With PET-OMat-S (machine-learned potential), we obtain for the lithium zinc niobium oxide Li2ZnNbO4 (P-6m2, #187) a mean atomic volume of 12 Å³/atom.
With r2SCAN, we obtain for TiGeSi2O8 (Immm, #71) (+2% biaxial (100) strain at constant perpendicular cell length) a hole eff. mass (directional harmonic avg.) of 1.608 m_e and an average in-plane stress (tensile positive) of 10.17 GPa.
With PBE, we obtain for MnFeCo2Ni4 intermetallic (P-4m2, #115) a mean atomic volume of 11 Å³/atom.
With LDA, we obtain for the scandium aluminum germanide Sc3AlGe (Pm-3m, #221) a calculated energy gap of 0.0 eV.
Calculations on SnTiS3Se (P3m1, #156) with PBE+D3(BJ) yield a mean atomic volume of 21 Å³/atom.
With PBE, we obtain for the sodium lanthanum hafnium oxide NaLaHf2O6 (I-42m, #121) (remark: doubtful) an effective mass of electrons of 1.47 m_e.
Calculations on low cristobalite (silicon(IV) oxide) with PBEsol yield a calculated energy gap of 5.6 eV. Experiment gives SiO2 (amorphous) a band gap of 9.1 eV.
With PBEsol, we obtain for α-ditantalum carbide (-1% (0001) biaxial strain) a lattice strain perpendicular to the (0001) planes of 0.598 %.
Calculations on the hafnium molybdenum titanium oxide HfMo2TiO8 (P2/m, #10) (uniaxial strain ∥ [001]: +1.5%, transverse dimensions constant) with PBEsol yield a calculated energy gap of 0.0 eV.
Calculations on the copper gold antimonide Cu2AuSb (F-43m, #216) with MACE-MPA-0 (machine-learned potential) yield a formation energy of 0.2 eV atom⁻¹.
With PBE+rVV10L+U, we obtain for bismuth cobaltate (P4mm, #99) (under an applied pressure of 5 GPa) a mean atomic volume of 11 Å³/atom.
With PBEsol, we obtain for barium boride (Pm-3m, #221) (-3.6% (110) biaxial strain) a mean atomic volume of 10 Å³/atom. As measured, unstrained BaB6 (Pm-3m) has a volume of 11.11 Å³/atom (diffraction).
Calculations on ordered SnS1.5Se0.5 (Pm, #6) (+3% (100) biaxial strain) with LDA (remark: doubtful) yield an effective mass of electrons of 0.30 m_e.
With vdW-DF-cx, we obtain for Mg2AsBr (R3m, #160) (under an applied pressure of 6 GPa) a mean atomic volume of 25 Å³/atom.
With PBEsol, we obtain for the scandium gallium aluminum oxide ScGa2AlO6 (R3, #146) a calculated energy gap of 3.8 eV.
Calculations on zinc tin trioxide (R3c, #161) (+3% biaxial (0001) strain at constant perpendicular cell length) with LDA yield a hole eff. mass (directional harmonic avg.) of 3.183 m_e.
With PBEsol, we obtain for Y2PdInSn4 intermetallic (P4/mmm, #123) (uniaxial [110] strain of +1.5%) a mean atomic volume of 23 Å³/atom.
Calculations on the platinum nickel silicide Pt3NiSi4 (Pm, #6) (+3% biaxial (001) strain at constant perpendicular cell length) with PET-OMat-S (machine-learned potential) yield an elastic strain energy of 28.24 meV atom⁻¹ and an average in-plane stress (tensile positive) of 9.542 GPa.
Calculations on the cobalt hafnium zirconium silicide Co4HfZrSi4 (C2/m, #12) (+1.8% shear deformation between [001] and [010]) with SevenNet-0 (machine-learned potential) yield an elastic strain energy of 0.903 meV atom⁻¹ and a σ_shear of 1.195 GPa.
Calculations on the potassium cadmium iodide KCdI3 (Pm-3m, #221) (under an applied pressure of 2 GPa) with r2SCAN yield an a of 5.794 Å, a density of 4.544 g/cm^3, a mean nearest-neighbor separation of 3.137 Å, a shortest Cd–neighbor distance in the first coordination shell of 2.897 Å, a distance from cadmium to the furthest atom in its first coordination sphere of 2.897 Å and a change in cell volume of -7.277 %.
Calculations on TaFe intermetallic (Cmmm, #65) with PET-OMat-S (machine-learned potential) yield a mean atomic volume of 15 Å³/atom.
With PBE, we obtain for wurtzite boron nitride (under an applied pressure of 8 GPa) a lowest Γ-point phonon frequency excluding acoustic modes (imaginary reported as negative) of 476.4 1/cm, an average ε_∞ of 4.535, a long-wavelength index of refraction (isotropic average) of 2.130 and a refractive index difference n_e − n_o of 0.037. Experiment gives BN (4-coordinated) at ambient pressure a refractive index of 2.117 (at 589 nm). Experiment gives BN (hexagonal layered (hBN), P63/mmc) at ambient pressure a size of the birefringence of 0.9 (single crystal, at 250 nm, optically negative, imaging spectroscopic ellipsometry). Experiment gives BN (zincblende, F-43m) at ambient pressure an electronic permittivity of 4.5.
Calculations on the hafnium vanadium oxide HfVO4 (P-4m2, #115) with r2SCAN yield a mean atomic volume of 10 Å³/atom.
Calculations on the magnesium titanium zirconium oxide Mg2TiZrO6 (R3, #146) with PBE yield a mean atomic volume of 11 Å³/atom.
With mBJ, we obtain for the scandium bismuth oxide ScBiO3 (R3c, #161) an effective mass of electrons of 0.70 m_e.
With GW (G0W0@LDA), we obtain for cubic SrZrO3 (Pm-3m) (at 5 GPa, started as Pm-3m) a calculated smallest direct gap of 5.557 eV.
Calculations on rubidium nickel trichloride (P63/mmc, #194) with rev-vdW-DF2+U yield a total magnetic moment per atom of 0.4 μB/atom.
Calculations on GaBP2 (P-4m2) with PBE+D3(BJ) (remark: doubtful: the gap is so narrow that the bands may be inverted) yield an effective mass of electrons of 0.25 m_e.
Calculations on ordered AlP0.4As0.6 (I-4m2, #119) (uniaxial [100] strain of -1%) with LDA yield a calculated energy gap of 1.2 eV.
With PET-MAD-S 1.6 (machine-learned potential), we obtain for a sheet of MoSSe a formation energy of -0.9 eV atom⁻¹.
With HSE06@PBE, we obtain for a sheet of GeP (-1.2% biaxial strain in its plane) a calculated energy gap of 2.3 eV.
With LDA, we obtain for the nickel zinc antimonide NiZnSb (F-43m, #216) (uniaxial [111] strain of +1%) a calculated energy gap of 0.0 eV.